Task: estimate the GFN1-xTB (tight binding) result for AlB4P3As2 (R3m) (at 6 GPa).
Answer: mean atomic volume 13.5 A^3/atom

Q: What does MACE-MPA-0 (machine-learned potential) give for MgCu2-type NdPt₂?
A: The mean atomic volume is 19.8 A^3/atom.
Measurements on NdPt2 (Fd-3m) find a volume of 18.98 Å³/atom (diffraction).

Task: estimate the DFT-PBEsol result for MnReAl10 (Imm2).
Answer: mean atomic volume 14.5 A^3/atom

Q: What does DFT-PBEsol give for NbW₃ (Pm3̄n, cubic)?
A: The mean atomic volume is 16.4 A^3/atom.

Q: What does SevenNet-l3i5 (machine-learned potential) give for Ag₂HgSnSe₄ (I4̄2m, tetragonal)?
A: The mean atomic volume is 29.3 A^3/atom.
Experimentally, Ag2HgSnSe4 (Pmn21) has a volume of 27.13 Å³/atom (diffraction).

Task: estimate the DFT-r2SCAN result for B2 MnPd (Pm3̄m, cubic) (remark: not the ground state).
Answer: mean atomic volume 15.1 A^3/atom
As measured, MnPd (Pm-3m) has a volume of 15.63 Å³/atom (diffraction).

Q: What does SOGGA give for SrMgAg₂AlIn (C2/m, monoclinic)?
A: The mean atomic volume is 22.8 A^3/atom.

Q: What does optB88-vdW give for Cu₃Zn (P6̄m2, hexagonal)?
A: The mean atomic volume is 12.2 A^3/atom.

Q: What does r²SCAN+D3(BJ) give for 3R-molybdenum diselenide?
A: The mean atomic volume is 20.5 A^3/atom.

Q: What does DFT-r2SCAN give for MnCo₅Pd₂ (I4/mmm, tetragonal)?
A: The mean atomic volume is 12.5 A^3/atom.

Q: What does DFT-HSE06 give for TaCuSe₂ (P6₃mc, hexagonal)?
A: The mean atomic volume is 18.7 A^3/atom.

Task: estimate the DFT-HSE06 result for Zr2AgAl3 (R-3m).
Answer: mean atomic volume 17.8 A^3/atom

Q: What does SOGGA11 give for SrSiF (R3̄m, rhombohedral) (remark: doubtful: it relaxed to a cell whose proportions differ from the given one's by over 8%)?
A: The mean atomic volume is 23.3 A^3/atom.

Q: What does SevenNet-l3i5+D3(BJ) (machine-learned potential) give for YAlO₂S (P4mm, tetragonal)?
A: The mean atomic volume is 14.4 A^3/atom.

Q: What does SevenNet-l3i5 (machine-learned potential) give for Sn₃Si (Pmma, orthorhombic)?
A: The mean atomic volume is 31.6 A^3/atom.

Q: What does DFT-PBEsol give for Y₅Zn (P4/mmm, tetragonal)?
A: The mean atomic volume is 27.9 A^3/atom.